Task: estimate the r²SCAN result for Ca3SnF2 (Cmcm) (+0.8% biaxial strain in the (001) plane).
Answer: lattice constant a 9.048 Å, lattice parameter b 11.71 Å, lattice parameter c 5.238 Å, D_calc 3.316 g/cm^3, mean nearest-neighbour distance 2.463 Å and minimum first-shell coordination distance d_min of F 2.284 Å

Q: What does GGA-PBEsol give for NaBC (P63/mmc)?
A: The threshold energy for strong absorption (10 per micrometer) is 1.401 eV, the spectral reflectance at 589 nm is 30.19 %, the n(589 nm) is 3.015, the optical constant k at λ = 589 nm is 1.075, the n(193 nm) is 1.882 and the optical constant k at λ = 193 nm is 1.316.

Task: estimate the TASK result for Cs3H2F (P-3m1).
Answer: average electron effective mass 0.71 m0

Q: What does r²SCAN+D3(BJ)-ATM give for Rb2NbSeBr3Cl2 (Fmm2)?
A: The average volume per atom is 30.8 Å3/atom.

Task: estimate the r²SCAN+SOC result for Sr3Hf3Sb2P4 (P-1) (remark: doubtful: it includes the strain energy of another functional's geometry).
Answer: heat of formation -1.20 eV per atom

Q: What does r²SCAN+rVV10 give for NiAu2Si (I4/mmm)?
A: The calculated energy gap is 0.00 eV.

Q: What does GGA-PBEsol give for Y6N3S2O (C2/m)?
A: The near-Fermi-level density of states (DOS, window half-width ≈ 0.4 eV) is 0.267 states/eV per atom, the isotropic shear modulus μ (Hill approximation) is 88.42 GPa, the VRH Young's modulus is 218.3 GPa, the VRH Poisson's ratio is 0.234, the polycrystalline P-wave velocity is 6.733 km/s and the shear sound speed (polycrystalline) is 3.966 km/s.

Task: estimate the GGA-PBEsol result for AuIn2 (Fm-3m).
Answer: heat of formation -0.25 eV per atom
When it is measured, the formation enthalpy is -18 kcal/mol (298.15 K).

Q: What does HSE give for Co2ZnSn (Fm-3m) (remark: doubtful)?
A: The heat of formation is 0.04 eV per atom.

Task: estimate the r²SCAN result for L12 ZrRh3 (remark: without LO-TO splitting).
Answer: maximum zone-center phonon frequency (no LO-TO splitting) 210 cm⁻¹

Q: What does SevenNet-0 (machine-learned potential) give for Sr2CdB2O6 (C2/m)?
A: The heat of formation is -2.53 eV per atom.

Task: estimate the PBEsol+DMFT result for KMnO2 (P2/c).
Answer: largest lasting magnetic moment of any d shell in the paramagnetic regime 3.906 Bohr magnetons and largest unscreened (instantaneous) d-shell local moment 3.986 Bohr magnetons

Task: estimate the r²SCAN result for Zr3WN4 (Pmm2).
Answer: near-Fermi-level density of states (DOS, window half-width ≈ 0.2 eV) 0.379 states/eV per atom

Q: What does HSE give for cubic rhenium trioxide (Pm-3m)?
A: The average volume per atom is 12.9 Å3/atom.
Experiment gives it a volume of 13.02 Å³/atom (diffraction).

Q: What does GGA-PBEsol give for Mg2CdHgTe4 (P3m1) (remark: doubtful)?
A: The one-third of the trace of the high-frequency dielectric tensor is 8.300 and the n_avg (long-wavelength limit, mean over directions) is 2.881.

Task: estimate the HSE result for Pb2SiO4 (lead orthosilicate) (I4/mmm).
Answer: average electron effective mass 0.33 m0